Calculated properties

In the lab, RbH (Fm-3m) shows a volume of 27.35 Å³/atom (298 K, diffraction). Within r2SCAN+rVV10, RbH (space group Pm-3m) is found to have a V/N of 22.0 A^3/atom.
Zr on nitride planes Al·Al·Al·Al·Al·Al·Ga·Ga·Ga on GaN at −1.5% strain, In in channel plane 2 was studied in PBEsol (remark: planes in order from the GaN), where its sheet density equals 12.4 10¹²/cm², its average Φ$_{B}$ equals 1.61 eV, its minimum rumpling of a nitride plane equals 0.59 Å, its 2DEG depth equals 3.63 Å and its subband energy separation equals 0.962 eV.
a 2:1 OH:H mixed monolayer on the silicon face of cubic (3C) SiC(111) strained by −3% was studied in LDA (remark: counted from the hydrogen-terminated face), where its induced surface stress equals 0.360 N/m.
Within rev-vdW-DF2, CaPb$_{2}$I$_{6}$(001) (space group I$\bar{4}$m2) is found to have a VBM depth below vacuum of 5.71 eV.
In experiments on SrCl2 (Fm-3m), the band gap is 7.5 eV (Cl K and L2). Within r2SCAN, fluorite-type SrCl2 (space group Fm-3m) is found to have a calculated minimum direct energy gap of 5.99 eV.
Within an independent-particle absorption spectrum (r2SCAN, shifted to HSE06's gap), delafossite CuAlO$_{2}$ (space group R$\bar{3}$m) (gap: HSE06, wavelength: 589, thickness: 500) is found to have a calculated optical absorption edge minus bandgap of 0.49 eV, a polarization anisotropy of the absorption onset of 0.06 eV, an abs. coeff. (589 nm) of 0.00 per μm, a theoretical maximum solar cell efficiency for a film 500 nm thick of 0.0 %, an index of refraction at 589 nm of 2.24 and a refractive-index anisotropy at 589 nm of 0.367.
Within r2SCAN+rVV10, B2 VRu(111) (space group Pm$\bar{3}$m) is found to have a surface energy γ of 3.14 J/m2.
Rh$_{2}$TiTe$_{4}$(101) (space group C2/m) was studied in RPBE, where its RPBE adsorption energy of CO equals -0.59 eV.
Within r2SCAN, NiGaSb (space group R$\bar{3}$m) is found to have a formation energy per atom of -0.19 eV per atom.
As measured, MoS2 (R3m) has a density of 5.0098 g/cm³ (3R, single crystal). rhombohedral MoS$_{2}$ was studied in r2SCAN+D4, where its crystal density equals 4.89 g cm⁻³ and its energy relative to competing phases equals -256 meV/atom.
TlGeS (space group P$\bar{3}$m1) was studied in HSE06, where its calculated E$_{gap}$ equals 0.66 eV.
Within r2SCAN, BaNH (space group Pnma) is found to have a crystal density of 4.75 g cm⁻³, an energy relative to competing phases of -77 meV/atom and a cohesive energy E$_{c}$ of 3.79 eV per atom.